Highest zone-center phonon (calculated without LO-TO splitting), by material and method

double perovskite Y2CoMnO6. Calculations give 626 cm⁻¹ with r2SCAN+U and 664 cm⁻¹ with HSE06. Measurements give 634 cm⁻¹ (polycrystal, 10 K, Raman).

NaSi (C2/c). Calculations give 504 cm⁻¹ with r2SCAN. Measurements give 480 cm⁻¹ (powder, Raman at ambient conditions).

BiSbTeSe2 (R3m). Calculations give 181 cm⁻¹ with LDA, 179.3 cm⁻¹ with PET-OMat-S+D3(BJ) (machine-learned potential), 179.8 cm⁻¹ with SevenNet-l3i5+D3(BJ) (machine-learned potential), 175 cm⁻¹ with SevenNet-0+D3(BJ) (machine-learned potential), 170.9 cm⁻¹ with optB88-vdW, 183.7 cm⁻¹ with PET-MAD-S 1.6+D3(BJ) (machine-learned potential), 168.6 cm⁻¹ with rVV10 and 180.9 cm⁻¹ with PBE+D3(BJ). Measurements give 186.6 cm⁻¹ (5 K, polarised Raman scattering).

Ba2CoWO6 (Fm-3m). Calculations give 812 cm⁻¹ with r2SCAN+U and 806 cm⁻¹ with PBEsol+U. Experiment gives 800 cm⁻¹ (powder, Raman).

monoclinic BaBiO3 (C2/m). Calculations give 515.3 cm⁻¹ with r2SCAN, 432.5 cm⁻¹ with SevenNet-0 (machine-learned potential), 480.1 cm⁻¹ with PBEsol, 446.2 cm⁻¹ with MACE-MPA-0 (machine-learned potential), 574.4 cm⁻¹ with HSE06 and 460.6 cm⁻¹ with SevenNet-l3i5 (machine-learned potential). Measurements give 570 cm⁻¹ (monoclinic distorted perovskite, Raman scattering).

Cs2PdCl6 (Fm-3m). Calculations give 334.9 cm⁻¹ with PET-MAD-S 1.6+D3(BJ) (machine-learned potential), 338 cm⁻¹ with PBEsol, 334.8 cm⁻¹ with PET-OMAD-S (machine-learned potential) and 329.2 cm⁻¹ with r2SCAN. Experiment gives 338 cm⁻¹ (powder, far-infrared ATR peak).

Ba3MgNb2O9 (P-3m1). Calculations give 754.4 cm⁻¹ with PBE, 749.5 cm⁻¹ with SevenNet-l3i5 (machine-learned potential), 802 cm⁻¹ with r2SCANh, 786 cm⁻¹ with r2SCAN and 736.6 cm⁻¹ with BLYP. In the lab it is 789 cm⁻¹ (Raman spectroscopy).

Cs2LiInCl6 (R-3m). Calculations give 317 cm⁻¹ with r2SCAN+rVV10. Experiment gives 321 cm⁻¹ (powder, Raman).

3R-CuInO2. Calculations give 625.8 cm⁻¹ with PBE, 675 cm⁻¹ with HSE06, 672.1 cm⁻¹ with PBEsol+D3(BJ), 655.5 cm⁻¹ with PBEsol, 682 cm⁻¹ with LDA, 677.9 cm⁻¹ with PBE0, 696 cm⁻¹ with HSE06+D3 and 658.1 cm⁻¹ with SOGGA. In the lab it is 678 cm⁻¹ (3-layer polytype, powder, Raman).

Na2La2Ti3O10 (I4/mmm). Calculations give 914 cm⁻¹ with r2SCAN. Experiment gives 902 cm⁻¹ (powder, Raman spectroscopy).

zinc-blende ZnS (F-43m). Calculations give 261.4 cm⁻¹ with PBE, 265 cm⁻¹ with optB88-vdW, 276 cm⁻¹ with MS2, 280.5 cm⁻¹ with PBEsol, 271 cm⁻¹ with HSE06, 233.3 cm⁻¹ with SevenNet-0 (machine-learned potential), 272.2 cm⁻¹ with MACE-MPA-0+D3(BJ) (machine-learned potential) and 295.4 cm⁻¹ with LDA. Measurements give 277 cm⁻¹ (Raman scattering at room temperature).

vacancy-ordered double perovskite Cs2SnCl6. Calculations give 298.5 cm⁻¹ with r2SCAN, 298.5 cm⁻¹ with r2SCAN+SOC, 279.6 cm⁻¹ with PBE, 276.6 cm⁻¹ with rVV10, 293.4 cm⁻¹ with PET-OMAD-S (machine-learned potential), 292.5 cm⁻¹ with PBEsol, 299.9 cm⁻¹ with LDA and 302 cm⁻¹ with r2SCAN+rVV10. Experiment gives 308 cm⁻¹ (vacancy-ordered double perovskite, powder, Raman spectroscopy).

alpha-quartz GeO2 (P3121). Calculations give 932.2 cm⁻¹ with PET-MAD-S 1.6 (machine-learned potential), 971.4 cm⁻¹ with HSE06, 902.2 cm⁻¹ with PBEsol, 942.7 cm⁻¹ with r2SCAN+D3(BJ), 882.4 cm⁻¹ with PBE, 944 cm⁻¹ with r2SCAN, 914.3 cm⁻¹ with LDA and 879.5 cm⁻¹ with SevenNet-l3i5+D3(BJ) (machine-learned potential). In the lab it is 960 cm⁻¹ (Raman).

FeSi-type MnSi. Calculations give 463.3 cm⁻¹ with PBE, 459.8 cm⁻¹ with PET-OMat-S (machine-learned potential), 480.6 cm⁻¹ with PBEsol, 447 cm⁻¹ with r2SCAN and 400 cm⁻¹ with MACE-MPA-0 (machine-learned potential). In the lab it is 452 cm⁻¹ (single crystal, 17 K, Raman scattering) and 450.9 cm⁻¹ (B20 cubic, single crystal, 40 K, inelastic neutron scattering).

thiospinel CuIr2S4 (Fd-3m). Calculations give 406 cm⁻¹ with r2SCAN. Measurements give 403 cm⁻¹ (cubic spinel (metallic), single crystal, 300 K, micro-Raman).

palmierite-type Sr3(PO4)2. Calculations give 1073 cm⁻¹ with r2SCAN+rVV10, 1070 cm⁻¹ with r2SCAN, 1056 cm⁻¹ with LDA and 1089 cm⁻¹ with HSE06. Experiment gives 1071 cm⁻¹ (powder, Raman).